Simulation summary

Crystal & Space group & System & Functional & Remark & Result & lab value \\
\hline
tetragonal CaTiO3 & I4/mcm & -3% biaxial strain in the (001) plane & mBJ & - & theoretical smallest direct gap 3.374 eV & unstrained CaTiO3 (orthorhombic perovskite, Pnma): smallest direct gap 3.5 eV (Gamma-Gamma, approximate) \\
LaO$_4$Zn$_3$ & Pm$\bar{3}$n, #223 & - & r2SCAN+D3(BJ) & - & energy of formation -1.87 eV/atom & - \\
Mn$_2$NbTe$_4$ & C2/m, #12 & - & HSE06 & - & theoretical band gap 0.00 eV & - \\
cubic CaO$_3$Si perovskite & Pm$\bar{3}$m, #221 & - & HSE06 & - & volume 9.1 Å³/atom & CaO3Si (P-1): volume 13.26 Å³/atom (diffraction) \\
AlMg$_3$Pd$_4$ & I4/mmm, #139 & - & PBEsol & - & bulk modulus 118 GPa & - \\
BiInS$_2$ & R$\bar{3}$m, #166 & - & WC & without LO-TO splitting & top optical phonon 329 cm-1 & - \\
C$_{50}$H$_{48}$N$_6$Se$_2$ & P$\bar{1}$, #2 & - & PBE0 & - & theoretical smallest direct gap 1.902 eV & - \\
As$_3$Ga$_4$InP$_2$ & Imm2, #44 & - & r2SCAN & - & volume 22.7 Å³/atom & - \\
Pb$_5$S$_2$Se$_2$Te & R3m, #160 & - & r2SCAN & doubtful & mean electron mass 0.16 m_e & - \\
CaK2Se2 & P-3m1 & +1.6% biaxial strain in the (10-10) plane & HSE06 & - & lattice constant c 8.272 Å; density 2.825 g/cm³; mean distance to the nearest neighbour 3.087 Å; shortest distance from Ca to its first shell of neighbours 3.102 Å; longest distance from Ca to its first shell of neighbours 3.187 Å; strain normal to the (10-10) plane -1.391 % & - \\
rhombohedral perovskite AlBiO$_3$ & - & +2% biaxial strain in the (10-10) plane, other dimensions held & HSE06 & - & theoretical smallest direct gap 4.247 eV; hole mass (harmonic mean over directions) 2.644 m_e; mean in-plane stress, positive in tension 5.016 GPa & - \\
NaInAs & C2/m & - & TM & doubtful: it includes the strain energy of another functional's geometry & energy of formation -0.33 eV/atom & - \\
GaNiSe$_2$ & P$\bar{4}$m2, #115 & at 6 GPa & PBEsol & - & density of states within about 0.2 eV of the Fermi level 0.582 states/eV per atom; mean Fermi velocity 3.358 10⁵ m/s & - \\
CuLa$_2$N$_3$ & Immm, #71 & +2.4% biaxial strain in the (100) plane & r2SCAN & - & net moment 0.06 μB/atom & - \\
Al$_8$Co & I4/mmm, #139 & - & HSE06 & - & density of states within about 0.2 eV of the Fermi level 0.443 states/eV per atom & - \\
C$_4$H$_{10}$N$_2$O$_4$ & P2$_1$2$_1$2$_1$, #19 & -1.5% biaxial strain in the (001) plane, other dimensions held & EV93 & - & hole mass (harmonic mean over directions) 4.904 m_e & - \\
Mg$_2$P$_2$Sr & I4/mmm, #139 & - & LMBJ & - & hole mass (harmonic mean over directions) 0.547 m_e & - \\
SrBi3Fe3TiO12 & R3 & - & HSE06 & - & net moment 0.75 μB/atom & - \\
AlAu & P2$_1$3, #198 & - & MS2 & - & volume 16.2 Å³/atom & - \\
C6H12Se2 & P-1 & - & GW (G0W0@r2SCAN) & - & theoretical smallest direct gap 4.263 eV & - \\
LuO$_3$Sb & R3m, #160 & - & HSE06 & - & elastic Debye temperature 268.9 K & - \\
CdSiO3 & R-3c & - & mBEEF & - & theoretical band gap 3.34 eV & CdSiO3 (P21/c): band gap 5.1 eV (powder, 10 K, synchrotron UV-VUV luminescence excitation edge) \\
C$_6$H$_{16}$O$_{14}$ & P$\bar{1}$, #2 & -1% biaxial strain in the (001) plane & HISS & - & theoretical band gap 7.76 eV & - \\
AlBaFTe$_2$ & P4/mmm, #123 & on the lattice of BaScTe2F & PET-MAD-S 1.6 (machine-learned potential) & - & bulk modulus 34 GPa & - \\